Calculated properties

With LAK, we obtain for Si2CGe [P-4m2] (uniaxially strained by +1% along [110]) an average volume per atom of 15.6 A^3/atom. With DFT (PBEsol), we obtain for La3FeAl2O9 [P4/mmm] an average volume per atom of 10.8 A^3/atom. Experiment gives BeCo (Pm-3m) a volume of 8.85 Å³/atom (diffraction). Calculations on CsCl-type BeCo with DFT (PBE) yield an average volume per atom of 8.7 A^3/atom. With revPBE, we obtain for PtNiSi [F-43m] (at 15 GPa) an average volume per atom of 13.9 A^3/atom. Calculations on Sn5Si7 [Cm] ((001) plane strained biaxially by +1%) with DFT (PBEsol) yield an average volume per atom of 25.8 A^3/atom. Calculations on EuNi2Ge2 [I4/mmm] (uniaxially strained by -1.5% along [110]) with SevenNet-l3i5 (machine-learned potential) yield an average volume per atom of 17.2 A^3/atom. With DFT-LDA, we obtain for Cd2Zn [I4/mmm] an average volume per atom of 18.1 A^3/atom. With DFT (PBE), we obtain for AgInO [P4/mmm] (at 2.5 GPa) an average volume per atom of 17.3 A^3/atom.